First-principles data

## rhombohedral ScCuO$_2$, ε_[0001] = +2.4%, uniaxial
PBE0 results
calculated energy band gap: 4.4 eV
measured: unstrained ScCuO2 (3-layer polytype, R-3m): optical gap 3.88 eV (powder, UV-vis absorption spectra)

## hexagonal Nb₂V₂MnC₃ (P6₃/mmc)
GGA-PBE results
a-axis lattice constant: 3.055 Å
cell parameter along the c axis: 23.68 Å

## Zn$_4$ZrSb$_2$As$_2$ (P4/mmm, tetragonal), ε$_{biax}$ = +1.5% in the (001) plane
GGA-PBE results
volume per atom: 23 Å³ per atom

## C15 HfZn$_2$ (Fd$\bar{3}$m, cubic)
GGA-PBE results
K$_0$: 111 GPa